Within PET-OMat-S (machine-learned potential), Co3InSnS2 in R-3m is found to have a V/N of 15.7 Å³/atom. CdHgZnTe₃ in P3m1 was studied in revPBE, where its calculated Eg equals 0.00 eV. CdMn2Te3 in P3m1 (-1% uniaxial strain along [0001]) was studied in DFT (PBE), where its length of lattice vector a equals 4.203 Å, its length of lattice vector c equals 19.95 Å, its D_calc equals 6.583 g/cm³, its average nearest-neighbor distance equals 2.923 Å, its min. Cd–1NN distance equals 3.027 Å and its longest Cd bond length in the first coordination shell equals 3.076 Å. Within DFT (PBEsol), IrCo2Si6 in Immm is found to have a D(E) averaged from about 0.2 eV below to about 0.2 eV above EF of 0.361 states/eV per atom. rock-salt YAs in Fm-3m (-1.5% uniaxial strain along [001]) was studied in DFT (PBEsol), where its D(E) averaged from about 0.2 eV below to about 0.2 eV above EF equals 0.117 states/eV per atom, its E_strained − E_unstrained equals 3.621 meV per atom and its uniaxial stress (tension positive) equals -3.218 GPa. LaMn₃Si₂ in P6/mmm (ferromagnetic (0001) planes stacked antiferromagnetically) was studied in DFT (PBEsol), where its D_calc equals 6.611 g/cm³ and its average nearest-neighbor distance equals 2.512 Å. Within DFT (PBEsol), TiMoP in Pmn2₁ (+1.2% isotropic strain within the (001) plane) is found to have a D(E) averaged from about 0.4 eV below to about 0.4 eV above EF of 0.584 states/eV per atom, an E_strained − E_unstrained of 4.694 meV per atom and an average in-plane stress (tensile positive) of 4.564 GPa. δ-gallium(II) selenide (under uniaxial strain of -0.5% in the [112̄0] direction) was studied in r²SCAN+D3(BJ), where its V/N equals 24.4 Å³/atom. In the lab, unstrained GaSe (P63mc) shows a volume of 24.41 Å³/atom (diffraction).